First-principles data

With PBE, we obtain for CoNi4Al5 in P4/mmm (+0.5% uniaxial strain along [100]) a near-Fermi-level density of states (DOS, window half-width ≈ 0.2 eV) of 0.481 states/eV per atom.
With r²SCAN+rVV10, we obtain for ordered Mo0.75W0.25Te2 in Imm2 ((010) biaxial strain, ε = -1%) a hole effective mass (harmonic mean over directions) of 0.649 m₀, a strain energy of 2.682 meV/atom and an average in-plane stress (tensile positive) of -1.604 GPa.
With PBEsol, we obtain for vacancy-ordered double perovskite Cs2PtCl6 in Fm-3m (-0.5% uniaxial strain along [111]) a mean atomic volume of 29 Å^3/atom. When unstrained Cs2PtCl6 (Fm-3m) is measured, the volume is 29.35 Å³/atom (diffraction).
Calculations on CaCd2ZnO4 in Pm (+2.4% shear strain between [010] and [001]) with LDA yield a strain energy of 0.446 meV/atom and a shear stress σ_s of 0.385 GPa.